{"formula": "B-tantalum(V) oxide", "xc": "hybrid DFT (HSE06)", "computed energy band gap [eV]": 4.73, "expt.": "Ta2O5 (phase not stated): band gap 4.0 eV (approximate)"}
{"formula": "tetragonal Pd5SiAs", "sg": "P4/mmm", "xc": "DFT (LDA)", "formation enthalpy [eV atom⁻¹]": -0.44}
{"formula": "orthorhombic LiAuO2", "sg": "Cmcm", "xc": "DFT (r2SCAN)", "remark": "doubtful", "mh* (harmonic average over directions) [m_0]": 1.898}
{"formula": "orthorhombic MgSO4 (anhydrous magnesium sulfate)", "sg": "Cmcm", "xc": "DFT-PBEsol", "remark": "without LO-TO splitting", "maximum zone-center phonon frequency (no LO-TO splitting) [cm^-1]": 1225, "expt.": "MgSO4 (Pnma): highest zone-centre phonon 1256 cm⁻¹ (powder, Raman spectroscopy)"}
{"formula": "trigonal Hf2CN4", "sg": "P-3m1", "xc": "DFT-PBEsol", "θD from elastic constants [K]": 291.1}
{"formula": "orthorhombic SrAgZn2Sn", "sg": "Imm2", "xc": "hybrid DFT (HSE06)", "computed energy band gap [eV]": 0.00}
{"formula": "trigonal Hf2MoC3", "sg": "P-3m1", "xc": "PET-OMat-S (machine-learned potential)", "arithmetic mean of the Voigt and Reuss shear moduli [GPa]": 182.3, "Hill-averaged Young's modulus [GPa]": 445.8, "elastic stiffness constant C11 [GPa]": 501.1, "elastic stiffness constant C12 [GPa]": 140.2, "elastic stiffness constant C13 [GPa]": 161.1, "elastic stiffness constant C33 [GPa]": 483.5}
{"formula": "cubic Hf3Sn", "sg": "Pm-3m", "case": "on the lattice of Ti3Sn", "xc": "hybrid DFT (HSE06)", "remark": "without LO-TO splitting", "maximum zone-center phonon frequency (no LO-TO splitting) [cm^-1]": 221}
{"formula": "SrNi2Si", "sg": "R-3m", "xc": "DFT (r2SCAN)", "phonon-limited basal-plane resistivity at 300 K [micro-ohm cm]": 7.468, "phonon-limited resistivity along the c axis at 300 K [micro-ohm cm]": 114.1, "EPC constant λ": 0.312, "electronic mean free path ℓ at 300 K [nm]": 10.20}
{"formula": "tetragonal Ti4RuCu3", "sg": "P4mm", "xc": "DFT (r2SCAN)", "formation enthalpy [eV atom⁻¹]": -0.17}
{"formula": "hexagonal TaNb2C3", "sg": "P-6m2", "case": "on the lattice of TaMo2C3", "xc": "hybrid DFT (HSE06)", "computed energy band gap [eV]": 0.00}
{"formula": "rhombohedral As2S2Te", "sg": "R3m", "xc": "r2SCAN+rVV10", "mh* (harmonic average over directions) [m_0]": 0.410}